1. Cd₂HgTe₃ [F222]: DFT-PBE average volume per atom 36.4 Å^3/atom
2. hcp La [P63/mmc], +1.6% biaxial strain in the (0001) plane: DFT (r2SCAN) average volume per atom 38.9 Å^3/atom [experiment: unstrained La (Fm-3m): volume = 37.13 Å³/atom (diffraction)]
3. TiMo3N4 [P-6m2], +1.5% biaxial strain in the (0001) plane: PET-OMat-S (machine-learned potential) average volume per atom 10.2 Å^3/atom
4. eta2-AlCu: EAM (force field) average volume per atom 13.4 Å^3/atom [experiment: volume = 14.03 Å³/atom (diffraction)]